r2SCAN meta-GGA predicts that the (11-20) surface of MnSnTeO6 (space group P321) (remark: may be polar) has a γ$_{surf}$ of 1.3 J/m2.

r2SCAN meta-GGA gives Sc6RuTe2 (space group Amm2) (no spin) a volume of 22 Å³ per atom.

r2SCAN meta-GGA predicts that a Cu$_{3}$Mg$_{2}$Os(01-15) slab (space group R-3m, #166) has an E$_{vac}$ − E$_{F}$ of 4.2 eV.

an optimally tuned hybrid with spin-orbit coupling gives chalcopyrite AgAlSe2 (space group I-42d) a calculated E$_{g}$ of 2.9 eV. In experiments on AgAlSe2 (I-42d), the band gap is 2.7 eV (powder, diffuse reflectance).

RPBE predicts that the (012) surface of FeCo3B4 (space group Pm) has an E$_{ads}$(O) from RPBE of -0.477 eV.

derived from a search for surface states (r2SCAN+rVV10) gives Ba2Ge2Te5 (space group Pna21) (remark: may differ on a face or cut of like energy) a fraction of the bulk semilocal band gap retained at the surface of 76 %.

r2SCAN+U+rVV10 gives layered perovskite F$_{4}$MgRb$_{2}$ (NM calculation) a calculated smallest valence-to-conduction band separation at the same k-point of 7.47 eV.

HSE06 hybrid DFT predicts that Cr$_{5}$N$_{6}$ (space group P6$_{3}$/mcm, #193) has a calculated smallest valence-to-conduction band separation at the same k-point of 0.62 eV.